Bi2MnO6Pd in #146, Fe_Mn, 1/4 substitution; HSE06 hybrid DFT (remark: not the ground state; doubtful: the moment doesn't fit the electron count, so bands are partly filled on this k-mesh); computed width of the largest electronic gap close to E_F: 0.213 eV; computed E_LUMO − E_HOMO: 0.000 eV; net μ_spin per cell: 10 μB; largest atomic spin magnetic moment: 4.091 μB
titanium trisulphide (TiS3) in #11; HSEsol; computed width of the largest electronic gap close to E_F: 1.022 eV; computed E_LUMO − E_HOMO: 1.022 eV [measured: band gap = 1.0 eV]
Fr2H4Pt in #139, Va_Fr^0, 28-atom host supercell; HSE06 hybrid DFT; computed width of the largest electronic gap close to E_F: 3.024 eV; computed E_LUMO − E_HOMO: 0.000 eV; net μ_spin per cell: 1 μB; largest atomic spin magnetic moment: 0.112 μB
LaF3 in P63/m, Zr substituting for La, 1 in 12; DFT (PBEsol); computed width of the largest electronic gap close to E_F: 6.758 eV; computed E_LUMO − E_HOMO: 0.033 eV [measured: undoped LaF3 (P-3c1): optical gap = 10.1 eV (295 K, synchrotron VUV absorption edge)]
Cd4GaP7 in #1, dopants far apart; HISS; computed width of the largest electronic gap close to E_F: 0.571 eV; computed E_LUMO − E_HOMO: 0.571 eV
Al5InSb6 in #156, Sn_In, 1/4 substitution; r²SCAN+rVV10; computed width of the largest electronic gap close to E_F: 0.659 eV; computed E_LUMO − E_HOMO: 0.000 eV
F6NaSrV in #149; HSE06 hybrid DFT (remark: doubtful); computed width of the largest electronic gap close to E_F: 3.724 eV
AlIn3P4 in #121, Ga_In (site 1 of 2), 1/12 substitution; PBE0-1/3; computed width of the largest electronic gap close to E_F: 3.203 eV; computed E_LUMO − E_HOMO: 3.203 eV [measured: AlIn3P4 (alloy, P63mc): band gap = 2.05 eV (nanostructure, 300 K, cathodoluminescence)]
RbAlS2 in C2, neutral S vacancy (4-fold site), 32-atom cell; MS-B86bl; computed width of the largest electronic gap close to E_F: 3.089 eV; computed E_LUMO − E_HOMO: 3.089 eV
In3AlP2As2 in Amm2, N substituting for As, 1 in 8; HISS; computed width of the largest electronic gap close to E_F: 1.257 eV; computed E_LUMO − E_HOMO: 1.257 eV
tetragonal zircon bismuth vanadium tetraoxide; HLE17; computed width of the largest electronic gap close to E_F: 2.734 eV; computed E_LUMO − E_HOMO: 2.734 eV
GeBiTe3 in P-31m, Pb substituting for Bi, 1 in 6; DFT-LDA; computed width of the largest electronic gap close to E_F: 0.206 eV; computed E_LUMO − E_HOMO: 0.000 eV
Sr2SnO4 in Cmce, Bi substituting for Sn, 1 in 4; TASK; computed width of the largest electronic gap close to E_F: 2.889 eV; computed E_LUMO − E_HOMO: 0.488 eV [measured: undoped Sr2SnO4 (Cmce): optical gap = 4.6 eV (roughly, at an unstated temperature, by optical absorption)]
stannite-type CdCu2SiTe4; GW (G0W0@r²SCAN); computed width of the largest electronic gap close to E_F: 0.883 eV; computed E_LUMO − E_HOMO: 0.883 eV
SrLaFeSnO6 in Pc, Sb substituting for Sn, 1 in 4; HISS (remark: not the ground state; doubtful: the cell isn't fully relaxed); computed width of the largest electronic gap close to E_F: 2.685 eV; computed E_LUMO − E_HOMO: 2.685 eV; net μ_spin per cell: 19 μB; largest atomic spin magnetic moment: 4.240 μB
8H-cadmium diiodide in #156; DD-RSH-CAM; computed width of the largest electronic gap close to E_F: 3.974 eV; computed E_LUMO − E_HOMO: 3.974 eV [measured: CdI2 (phase not stated): band gap = 3.48 eV]
Cl2H4O2Sr in #15, S_Cl, 1/8 substitution; HSE06+D3(BJ); computed width of the largest electronic gap close to E_F: 3.522 eV; computed E_LUMO − E_HOMO: 2.158 eV; net μ_spin per cell: 1 μB; largest atomic spin magnetic moment: 0.504 μB
GeP, Se substituting for P in a sheet, 1 in 24; DFT-LDA; computed width of the largest electronic gap close to E_F: 1.129 eV; computed E_LUMO − E_HOMO: 0.000 eV
SSb4Se3Te2 in #8; r²SCANh; computed width of the largest electronic gap close to E_F: 0.912 eV; computed E_LUMO − E_HOMO: 0.912 eV
GaIn3S2Se2 in #8, S_i^0, 24-atom host supercell; r²SCAN+D3(BJ)-ATM; computed width of the largest electronic gap close to E_F: 1.548 eV; computed E_LUMO − E_HOMO: 1.548 eV
Li3O4Ru in #13, Va_O^0 (next to 4 Li and 2 Ru), 32-atom host supercell; DD-r²SCANH; computed width of the largest electronic gap close to E_F: 2.093 eV; computed E_LUMO − E_HOMO: 2.093 eV; net μ_spin per cell: 0.000 μB; largest atomic spin magnetic moment: 1.802 μB
Pb3SnS2Se2 in Pmm2; GAM; computed width of the largest electronic gap close to E_F: 0.271 eV; computed E_LUMO − E_HOMO: 0.271 eV
ClCsHRb in #160, Va_H^0, 28-atom host supercell; HSE06 hybrid DFT; computed width of the largest electronic gap close to E_F: 2.813 eV; computed E_LUMO − E_HOMO: 0.887 eV; net μ_spin per cell: 1 μB; largest atomic spin magnetic moment: 0.018 μB
InGaZnO4 in R3m, As substituting for In, 1 in 4; HSE06 hybrid DFT; computed width of the largest electronic gap close to E_F: 2.307 eV; computed E_LUMO − E_HOMO: 2.307 eV [measured: undoped InGaZnO4 (R-3m): band gap = 3.5 eV (single crystal)]
AgF6KZr in #149, He_i^0, 27-atom host supercell; DD-RSH-CAM; computed width of the largest electronic gap close to E_F: 10.04 eV; computed E_LUMO − E_HOMO: 10.04 eV
fergusonite LuNbO4 in C2/c, As substituting for O (4-fold site), 1 in 16; HSE06 hybrid DFT; computed width of the largest electronic gap close to E_F: 1.643 eV; computed E_LUMO − E_HOMO: 1.643 eV; net μ_spin per cell: 1 μB; largest atomic spin magnetic moment: 0.412 μB
AlAs2Ga4P3 in #160, In_Ga (site 1 of 4), 1/16 substitution; HSE06 hybrid DFT; computed width of the largest electronic gap close to E_F: 1.926 eV; computed E_LUMO − E_HOMO: 1.926 eV
Al6As6GaP in #160, P_Al^0 (site 5 of 6), 42-atom host supercell; HSE06 hybrid DFT; computed width of the largest electronic gap close to E_F: 0.841 eV; computed E_LUMO − E_HOMO: 0.528 eV
chalcopyrite silver aluminum ditelluride, Li_Ag, 1/8 substitution; HSE06 hybrid DFT; computed width of the largest electronic gap close to E_F: 2.231 eV; computed E_LUMO − E_HOMO: 2.231 eV [measured: undoped AgAlTe2 (I-42d): band gap = 2.35 eV]
As2Ga4In3P5 in #8, P_In^0 (site 3 of 3), 42-atom host supercell; HSE06 hybrid DFT (remark: doubtful); computed width of the largest electronic gap close to E_F: 0.555 eV
La2NiO6Pt in #12; r²SCAN+rVV10 (remark: not the ground state); computed width of the largest electronic gap close to E_F: 1.652 eV; computed E_LUMO − E_HOMO: 1.652 eV
molybdic anhydride-II, Fe_Mo, 1/8 substitution; HSE06 hybrid DFT; computed width of the largest electronic gap close to E_F: 2.336 eV; computed E_LUMO − E_HOMO: 2.336 eV; net μ_spin per cell: 4 μB; largest atomic spin magnetic moment: 4.026 μB [measured: undoped MoO3 (Pnma): optical gap = 3.05 eV (approximate)]